First-principles data

Sc5SeS4 [Immm] by LDA → volume 17 A^3/atom
VPt₂S₃Se₃ [Cm], on the lattice of SnPt2S3Se3 by rev-vdW-DF2 → density of states within about 0.2 eV of the Fermi energy 0.549 states/eV per atom, spin polarization near E_F 75.57 %, largest atomic spin magnetic moment 1.341 μB
CuCoRhF₆ [P312] by PBEsol+U → theoretical band gap 0.7 eV
Mg3Hg3Se4Te2 [P3m1], at 1 GPa by r²SCAN0 → volume 29 A^3/atom
Lu3TlC [Pm-3m] by optB88-vdW → density of states within about 0.2 eV of the Fermi energy 0.116 states/eV per atom
Gd₂Pd₆In [P3̄m1], +0.75% uniaxial strain along [0001] by r²SCAN → net spin moment 1.6 μ_B/atom
Rb₂AgLuF₆ [Fm3̄m] by rSCAN → hole conductivity effective mass (directional harmonic mean) 2.325 m_e
TiTe₃ [P2₁/m] by HSE06+D3(BJ) (remark: doubtful: it includes the strain energy of another functional's geometry) → formation energy per atom -0.6 eV per atom
Ti2TaNbCo4Al4 [Cm], -3% biaxial strain in the (001) plane by r²SCAN → theoretical band gap 0.0 eV
ZnNi₂Br₆ [P3̄1m] by r²SCAN+rVV10 → net spin moment 0.4 μ_B/atom
Co2Ti3Al3 [P4/mmm] by SOGGA → density of states within about 0.2 eV of the Fermi energy 0.713 states/eV per atom
Cd₅MgS₃Te₃ [Cm] by r²SCAN → formation energy per atom -0.8 eV per atom
ScInTe2 [P-3m1] by WC → density of states within about 0.2 eV of the Fermi energy 0.160 states/eV per atom, mean magnitude of the group velocity on the Fermi surface 5.450 10⁵ m/s, arithmetic mean of the Voigt and Reuss shear moduli 19.66 GPa, E_VRH 50.21 GPa, c11 60.04 GPa, c12 24.25 GPa
Zr₂TaTe₆ [C2/m], +1.5% shear strain between [100] and [010] by r²SCAN+D3(BJ) → theoretical band gap 0.0 eV
Cu2ZnSnSTe3 [Cm] by PBEsol → volume 26 A^3/atom
Ga₃AlSe₂S₂ [P3m1], +2.4% uniaxial strain along [1-100], other dimensions held by HSE06+D3 → mean distance to the closest neighbouring atom 2.397 angstrom, distance from aluminum to the closest atom in its first coordination shell 2.340 angstrom, first-shell Al bond distance (max.) 2.499 angstrom
Ti₅Cr₃ [P4/mmm] by r²SCAN → density ρ 5.537 g/cc, mean distance to the closest neighbouring atom 2.568 angstrom, a-axis lattice constant 3.070 angstrom, unit-cell parameter c 12.58 angstrom, average distance from the Ti site to its first coordination shell 2.871 angstrom
AsSb₃S₃Te₃ [Pm] by r²SCAN+D3(BJ) (remark: doubtful: the gap is so narrow that the bands may be inverted) → average electron effective mass 0.19 m_e
YTlB₂O₆ [R3̄] by r²SCAN → formation energy per atom -2.6 eV per atom
Mn₆ZnSnN₂ [P4/mmm] by MACE-MPA-0 (machine-learned potential) → c44 64.17 GPa, ν_H 0.237, longitudinal wave velocity of the polycrystalline aggregate 4.865 km s⁻¹, transverse wave speed c_T in a polycrystalline solid 2.856 km s⁻¹, θ_D^el 414.3 K
Ba₂SbBr [R3̄m] by HSEsol → B_0 23 GPa
Sc₆AsN₅ [P31m], +0.5% biaxial strain in the (0001) plane by r²SCAN → theoretical band gap 2.1 eV
La6InSe8 [Fm-3m] by MS-PBEl → theoretical band gap 0.0 eV
PbZn₇O₈ [P3m1] by PBEsol → theoretical direct gap E_g,dir 1.984 eV
InSnCrCl₆ [P3] by N12 (remark: doubtful) → hole conductivity effective mass (directional harmonic mean) 2.555 m_e
simple cubic Sn by MACE-MPA-0 (machine-learned potential) → volume 29 A^3/atom; vs measured: Sn (I41/amd): volume = 27.06 Å³/atom (298 K, diffraction)
Ti₃NbC₂N₂ [R3̄m] by r²SCAN → density of states within about 0.2 eV of the Fermi energy 0.362 states/eV per atom
Ag₂GeSSe₂ [Cmc2₁], +2.4% biaxial strain in the (001) plane, other dimensions held by HSE06 → mean distance to the closest neighbouring atom 2.435 angstrom, distance from silver to the closest atom in its first coordination shell 2.669 angstrom, first-shell Ag bond distance (max.) 2.801 angstrom
NpB₂Ge [R3̄m] by LDA → formation energy per atom 0.5 eV per atom
Nb₃VTe₈ [P6̄m2] by r²SCAN+rVV10 → volume 27 A^3/atom
ordered Ga₀.₂Al₀.₈N [I4/m], -3% uniaxial strain along [100] by HSE06+BSE → index of refraction n at a wavelength of 589 nm accounting for electron-hole attraction 2.403
ScSb3Se4Te2, sheet, +2% uniaxial strain in its plane, at right angles to a shortest lattice vector by r²SCAN → lateral strain ε_lat (in-plane) -0.367 %